Simulation summary

compound; symmetry; method; G [GPa]; Young's modulus (Y) [GPa]; lab value
Na2Ti4O9; P21/m; r2SCAN; 31; 82; -
K8Zn11GeS16; C2; r2SCAN; 12; 31; -
Ca4Lu2O7; R-3m; r2SCAN; 68; 174; -
Cr2Sn3O8(P2O7)2; P-1; r2SCAN+rVV10; 24; 60; -
BiZnAsO6; P-31c; r2SCAN; 91; 231; -
zinc-blende CdS; -; r2SCAN; 17; 47; "CdS (P63mc): Young's modulus = 42 GPa; CdS (hexagonal, P63mc): shear modulus = 15 GPa (polycrystal, 293 K)"
BaLaBiZnO6; Pc; r2SCAN; 49; 130; -
CsAgHfSe3; P2_1/m; r2SCAN+rVV10; 18; 47; -
CoNiSn; P6_3/mmc; r2SCAN; 57; 152; -
WFe3B4; Pm; r2SCAN; 160; 395; -
KF·4H2O; P2_1/c; r2SCAN+rVV10; 6; 17; -
BaHfN2; P4/nmm; r2SCAN; 44.9; 119; -
Ba13Ta16O48; P4/mmm; r2SCAN; 113; 286; -
Na7EuBe8SiO4(AsO4)7; I-4; r2SCAN; 40; 100; -
MgZr4C2N3; Immm; r2SCAN; 171; 410; -
UCo15Ga16; Fm-3m; r2SCAN; 65; 173; -
NiPdO3; P2_1/c; r2SCAN; 96; 252; -
Al4HfCSe6; F-43m; r2SCAN; 34; 88; -
NaNbN2; R-3m; r2SCAN; 103; 249; -
Sr2ZnO3; C2/c; r2SCAN; 46; 118; -
CaAg6O8; Pm-3; r2SCAN; 21; 59; -
Ge3Sb4O12; I-43d; r2SCAN; 37; 84; -
Ta2Ni3Pd3; P4mm; r2SCAN; 94; 249; -
Ba6OSe2F6; P-31m; r2SCAN; 24; 61; -
Co3NiPd2; Pm; r2SCAN; 65; 175; -
Ni3PtN; Pm-3m; r2SCAN; 81; 219; -
tetragonal Ni3P; -; r2SCAN; 63; 173; -
HfZrC; R3m; r2SCAN; 65; 168; -
CoRhGa2; Fm-3m; PBEsol; 65; 177; -
orthorhombic Ag3Sn; -; r2SCAN; 26; 72; Young's modulus = 78.9 GPa (nanoindentation)
Zr12Sn2TcSiO32; Fmm2; r2SCAN; 50; 138; -
NaO2; Cmcm; r2SCAN; 28; 70; -